First-principles data

[r2SCAN+U fit to orders, mean field] Ba2MnUO6 (Fm-3m), transition: Curie: mean-field Curie temperature by the fit to orders = 56 K
[r2SCAN+D4] Zr2Te3I4 (No. 8): formation energy = -0.93 eV per atom
[r2SCAN] CrTh2N3 (No. 71): magnetic moment = 0.00 μB per atom
[PBE] Sb3AsO6 (No. 166): formation energy = -1.26 eV per atom
[HSE06+D3] Ba3Lu2O5Cl2 (I4/mmm): calculated band gap = 5.11 eV
[HSE06] scheelite LiLuF4: calculated least direct gap = 10.02 eV, density = 6.14 g/cm³, energy above competing phases = -36 meV/atom; vs experiment: band gap 10.4 eV (scheelite, single crystal), density 6.15 g/cm³
[r2SCAN] AlPS4 (No. 112): density = 2.01 g/cm³, energy above competing phases = -28 meV/atom, cohesive energy = 3.83 eV/atom
[r2SCAN] KZn4Sb3 (No. 123): bulk modulus = 29 GPa
[r2SCAN+U] Y2AlCrO6 (No. 14): formation energy = -3.47 eV per atom
[r2SCAN] Ta4O7Cl5 (No. 65): magnetic moment = 0.00 μB per atom
[r2SCAN+U] Li3UO4 (I4/mmm): bulk modulus = 104 GPa
[r2SCAN] GdMg3Rh5B (P2/m): largest atomic moment = 7.04 μB, magnetisation = 0.00 T, size of the spin polarisation at Fermi level = 0.0 %, lead of parallel spins over the best other order = -1 meV per magnetic atom
[HSE06] BaPaNbO6 (P-6c2): calculated band gap = 4.87 eV
[r2SCAN+U] In2Cr2O7 (I-4): calculated band gap = 0.68 eV
[r2SCAN+rVV10] PdCl2 (No. 74): magnetic moment = 0.00 μB per atom
[HSE06] CdFeO3 (No. 148): volume = 10.5 Å³ per atom
[r2SCAN] chalcopyrite CuAlSe2: density = 4.77 g/cm³, energy above competing phases = -44 meV/atom, cohesive energy = 3.89 eV/atom; vs experiment: density 4.7 g/cm³ (chalcopyrite)
[HSE06] BaZnO2 (P4/mmm): calculated band gap = 0.44 eV
[r2SCAN+U] NaMnBO3 (No. 15): density = 3.51 g/cm³, energy above competing phases = 16 meV/atom
[r2SCAN] Y6Fe16Co7 (No. 225): volume = 14.9 Å³ per atom
[PBE] Cs2AlF5 (No. 123): volume = 21.9 Å³ per atom; vs experiment: Cs2AlF5 (Pmn21): volume 19.29 Å³/atom (295 K, diffraction)
[PBE] Cs2Mg2FeTe4 (No. 72): density = 4.32 g/cm³, energy above competing phases = 23 meV/atom, cohesive energy = 2.88 eV/atom
[r2SCAN+rVV10] cubic Cs2TlAgCl6: magnetic moment = 0.00 μB per atom
[r2SCAN+U] BiFe3O3(TeO3)3 (R3c): shear modulus = 24.6 GPa, Young's modulus = 60 GPa